DFT results

rock-salt NaF (Fm-3m) by r2SCAN, harmonic => r2SCAN wavenumber of the lowest Γ-point optical phonon (negative when imaginary) 262 1/cm, highest zone-centre mode frequency from r²SCAN, neglecting LO–TO splitting 262 1/cm, r2SCAN frequency of the softest cell-doubling mode (imaginary shown as negative) 145 1/cm, softest unstable phonon frequency calculated with the r2SCAN functional (negative, or 0 if there is none) 0 1/cm, maximum phonon frequency (r2SCAN) 420 1/cm, average phonon frequency ⟨ω⟩ calculated with r2SCAN 232 1/cm [experiment: highest zone-centre phonon = 250.5 cm⁻¹]
hexagonal YCu3Be2 (#191) by r2SCAN, harmonic => r2SCAN wavenumber of the lowest Γ-point optical phonon (negative when imaginary) 94 1/cm, highest zone-centre mode frequency from r²SCAN, neglecting LO–TO splitting 494 1/cm, r2SCAN frequency of the softest cell-doubling mode (imaginary shown as negative) -34 1/cm, softest unstable phonon frequency calculated with the r2SCAN functional (negative, or 0 if there is none) -34 1/cm, maximum phonon frequency (r2SCAN) 494 1/cm
SiF4 (I4/mmm) by r2SCAN+rVV10, harmonic => r2SCAN wavenumber of the lowest Γ-point optical phonon (negative when imaginary) 167 1/cm, highest zone-centre mode frequency from r²SCAN, neglecting LO–TO splitting 1017 1/cm, r2SCAN frequency of the softest cell-doubling mode (imaginary shown as negative) -61 1/cm, softest unstable phonon frequency calculated with the r2SCAN functional (negative, or 0 if there is none) -61 1/cm, maximum phonon frequency (r2SCAN) 1123 1/cm
rhombohedral SmNiO3 (#167) by r2SCAN, harmonic => r2SCAN wavenumber of the lowest Γ-point optical phonon (negative when imaginary) -178 1/cm, highest zone-centre mode frequency from r²SCAN, neglecting LO–TO splitting 609 1/cm, r2SCAN frequency of the softest cell-doubling mode (imaginary shown as negative) 67 1/cm, softest unstable phonon frequency calculated with the r2SCAN functional (negative, or 0 if there is none) -178 1/cm, maximum phonon frequency (r2SCAN) 618 1/cm
rhombohedral Eu2Cu3Ag6In8 (#166) by r2SCAN, harmonic => r2SCAN wavenumber of the lowest Γ-point optical phonon (negative when imaginary) 43 1/cm, highest zone-centre mode frequency from r²SCAN, neglecting LO–TO splitting 169 1/cm, r2SCAN frequency of the softest cell-doubling mode (imaginary shown as negative) 39 1/cm, softest unstable phonon frequency calculated with the r2SCAN functional (negative, or 0 if there is none) 0 1/cm, maximum phonon frequency (r2SCAN) 186 1/cm, average phonon frequency ⟨ω⟩ calculated with r2SCAN 99 1/cm
tetragonal TaMo2 (#139) by r2SCAN, harmonic => r2SCAN wavenumber of the lowest Γ-point optical phonon (negative when imaginary) 167 1/cm, highest zone-centre mode frequency from r²SCAN, neglecting LO–TO splitting 282 1/cm, r2SCAN frequency of the softest cell-doubling mode (imaginary shown as negative) 85 1/cm, softest unstable phonon frequency calculated with the r2SCAN functional (negative, or 0 if there is none) 0 1/cm, maximum phonon frequency (r2SCAN) 282 1/cm, average phonon frequency ⟨ω⟩ calculated with r2SCAN 189 1/cm
tetragonal TiOS (#87) by r2SCAN+rVV10, harmonic => r2SCAN wavenumber of the lowest Γ-point optical phonon (negative when imaginary) 84 1/cm, highest zone-centre mode frequency from r²SCAN, neglecting LO–TO splitting 636 1/cm, r2SCAN frequency of the softest cell-doubling mode (imaginary shown as negative) 45 1/cm, softest unstable phonon frequency calculated with the r2SCAN functional (negative, or 0 if there is none) 0 1/cm, maximum phonon frequency (r2SCAN) 647 1/cm, average phonon frequency ⟨ω⟩ calculated with r2SCAN 302 1/cm
rhombohedral ordered NaSn0.5Ge0.5Br3 (#146) by r2SCAN+rVV10, harmonic => r2SCAN wavenumber of the lowest Γ-point optical phonon (negative when imaginary) 27 1/cm, highest zone-centre mode frequency from r²SCAN, neglecting LO–TO splitting 201 1/cm, r2SCAN frequency of the softest cell-doubling mode (imaginary shown as negative) 12 1/cm, softest unstable phonon frequency calculated with the r2SCAN functional (negative, or 0 if there is none) 0 1/cm, maximum phonon frequency (r2SCAN) 214 1/cm, average phonon frequency ⟨ω⟩ calculated with r2SCAN 101 1/cm
monoclinic Li13Ni6Ge5O21F3 (#8) by harmonic phonons (r2SCAN, with PBEsol+U's Born charges) => r2SCAN wavenumber of the lowest Γ-point optical phonon (negative when imaginary) 55 1/cm, highest zone-centre mode frequency from r²SCAN, neglecting LO–TO splitting 719 1/cm, r2SCAN frequency of the softest cell-doubling mode (imaginary shown as negative) 26 1/cm, softest unstable phonon frequency calculated with the r2SCAN functional (negative, or 0 if there is none) 0 1/cm, maximum phonon frequency (r2SCAN) 724 1/cm, average phonon frequency ⟨ω⟩ calculated with r2SCAN 375 1/cm
orthorhombic CaFeO3 (#62) by r2SCAN, harmonic => r2SCAN wavenumber of the lowest Γ-point optical phonon (negative when imaginary) -233 1/cm, softest unstable phonon frequency calculated with the r2SCAN functional (negative, or 0 if there is none) -233 1/cm, maximum phonon frequency (r2SCAN) 583 1/cm
tetragonal ZnMn4N5 (#87) by r2SCAN, harmonic => r2SCAN wavenumber of the lowest Γ-point optical phonon (negative when imaginary) 152 1/cm, highest zone-centre mode frequency from r²SCAN, neglecting LO–TO splitting 540 1/cm, r2SCAN frequency of the softest cell-doubling mode (imaginary shown as negative) 108 1/cm, softest unstable phonon frequency calculated with the r2SCAN functional (negative, or 0 if there is none) 0 1/cm, maximum phonon frequency (r2SCAN) 599 1/cm, average phonon frequency ⟨ω⟩ calculated with r2SCAN 319 1/cm
rhombohedral Ca7Si16O39 (#146) by r2SCAN, harmonic => r2SCAN wavenumber of the lowest Γ-point optical phonon (negative when imaginary) 47 1/cm, highest zone-centre mode frequency from r²SCAN, neglecting LO–TO splitting 1248 1/cm, r2SCAN frequency of the softest cell-doubling mode (imaginary shown as negative) 41 1/cm, softest unstable phonon frequency calculated with the r2SCAN functional (negative, or 0 if there is none) 0 1/cm, maximum phonon frequency (r2SCAN) 1266 1/cm, average phonon frequency ⟨ω⟩ calculated with r2SCAN 502 1/cm